Simulation summary

Crystal, Symmetry, Functional, Volume [Å³/atom], experiment
orthorhombic Rh8 Sn2 Ti1, Immm, r2SCAN, 15.7, -
Np3CmO8, P-1, r2SCAN+U, 13.4, -
monoclinic Cl6 K2 Mn1 V1, P2_1/c, r2SCAN+U, 24.4, -
Hf5Si4, P63/mcm, r2SCAN, 17.6, -
monoclinic Au2 Pu1 Se4 Tl2, C2/m, r2SCAN+rVV10, 25.6, -
Sc5Fe, C2/m, r2SCAN, 21.8, -
monoclinic Au8 Ba3 Zn3, C2/m, r2SCAN, 23.3, -
monoclinic Al4 Mo1, Cm, r2SCAN, 15.8, -
orthorhombic La3 Pd4 Zn4, Immm, r2SCAN, 20.5, -
tetragonal Cu4 Ni4 Zn1, I4/mmm, r2SCAN, 11.1, -
hexagonal Ho1 Os2, P6_3/mmc, r2SCAN, 17.6, -
Ir4InSn6, I-42m, r2SCAN, 21.4, -
monoclinic As2 Ba1 Pd3, C2/m, r2SCAN, 20.3, -
triclinic Co5 Ni4 Pt1, P1, r2SCAN, 11.2, -
K3IF8, I4/mmm, r2SCAN, 16.6, -
monoclinic Ag3 Sr6 Zn1, P2_1/m, r2SCAN, 37.3, -
monoclinic Br7 Rb3 V1, Cm, r2SCAN+U+rVV10, 35.1, -
rhombohedral Ce1 Li3 Se3, R-3, r2SCAN, 23.7, -
tetragonal Dy2 Si4 Ti3, P4_12_12, r2SCAN, 17.8, volume = 17.33 Å³/atom (diffraction)
orthorhombic iron germanide, Pnma, r2SCAN, 13.8, FeGe (P213): volume = 12.89 Å³/atom (diffraction)
Mg8NiAu2, C2/m, r2SCAN, 18.9, -
orthorhombic In1 K2 Te2, Cmc2_1, r2SCAN+rVV10, 37.1, -
monoclinic Fe1 Nb4 Se20 V3, Pm, r2SCAN+rVV10, 21.7, -
triclinic Cr1 O24 P6 Ti2 V3, P1, r2SCAN+U, 11.9, -